DFT results

VIn$_{3}$O$_{6}$ (R3, #146), without spin polarization | DFT-LDA (remark: doubtful: it includes the strain energy of another functional's geometry) | energy relative to the ferromagnetic start: 322.6 meV per V atom
AuIn2SnBi (P3m1), +1.5% biaxial strain in the (0001) plane | HSE12s | theoretical band gap: 0.00 eV
NbIrSi (Pnma, #62) | rev-vdW-DF2 (remark: doubtful: it includes the strain energy of another functional's geometry) | energy of formation: -0.80 eV per atom
alpha-Sn (Fd$\bar{3}$m, #227), strained +4.5% in shear between [001] and [110] | r2SCAN meta-GGA | density of states within about 0.2 eV of the Fermi level: 0.049 states/eV per atom | energy relative to the unstrained cell: 6.754 meV/atom | shear stress: 1.355 GPa
NaIn3As2S2 (P-4m2) | HSE06 hybrid DFT | theoretical smallest direct gap: 1.222 eV
CdSbO2F (P21/m), +2% uniaxial strain along [010], other dimensions held | r2SCAN+D3(BJ) | theoretical smallest direct gap: 2.552 eV
MgZn$_{2}$O$_{3}$ (P3m1, #156), +2.4% uniaxial strain parallel to [11$\bar{2}$0] | HSE06 hybrid DFT | theoretical band gap: 2.76 eV [experiment: MgZn2O3 (alloy, P63mc): band gap = 3.99 eV (film, optical transmission)]
Ti$_{3}$VRh$_{4}$ (I4/mmm, #139) | PET-OMat-S (machine-learned potential) (remark: without LO-TO splitting) | top optical phonon: 283 cm⁻¹